Simulation summary

rhombohedral Ag1 Ba2 Br6 Li1 [No. 146]
functional: MACE-MPA-0 (machine-learned potential)
shear modulus (Hill average): 3.97 GPa
Young's modulus (Hill average): 10.81 GPa
elastic constant C11: 23.43 GPa
elastic constant C12: 16.32 GPa
elastic constant C13: 8.47 GPa
elastic constant C33: 13.63 GPa

CdTi [P-6m2], on the lattice of MgTi
functional: optB88-vdW
computed band gap: 0.0 eV

rhombohedral Ba1 Cu4 P2 [No. 166]
functional: TM
volume: 16 Å³ per atom

TiPtSSe3 [Pm], +1.5% biaxial strain in the (100) plane
functional: BEEF-vdW
volume: 24 Å³ per atom

Sr2PbSnO [P4/mmm]
functional: HSE06
volume: 26 Å³ per atom

cubic nitrogen dioxide [No. 204], pressurized to 4 GPa
functional: r2SCAN+D3(BJ)
volume: 11 Å³ per atom
observed: NO2 (Im-3) at ambient pressure: volume = 12.94 Å³/atom (100 K, diffraction)

cubic CmNi2 [No. 227]
functional: PBEsol
remark: not the ground state
elastic constant C44: 62.81 GPa
largest spin moment on one atom: 6.488 μB
Poisson's ratio (Hill average): 0.332
longitudinal speed of sound in a polycrystal: 3.905 km/s
transverse speed of sound in a polycrystal: 1.956 km/s
elastic Debye temperature: 266.8 K

tetragonal Ba1 Sb1 Y1 [No. 129]
functional: LDA
density of states within about 0.2 eV of the Fermi level: 1.525 states/eV per atom

orthorhombic Ba1 Ge3 Rh1 [No. 42]
functional: LAK
density of states within about 0.4 eV of the Fermi level: 0.414 states/eV per atom

V5Al [Cmmm], at 15 GPa
functional: rMS-RPBEl
computed band gap: 0.0 eV

tetragonal Pb1 Si1 Sn2 [No. 122], [110] axis strained by +2%, remaining dimensions unchanged
functional: r2SCAN
lowest optical phonon at the zone centre (negative if imaginary): 35.85 cm⁻¹

Sr2Al2Si2PN5 [P1]
functional: DSH
computed band gap: 4.3 eV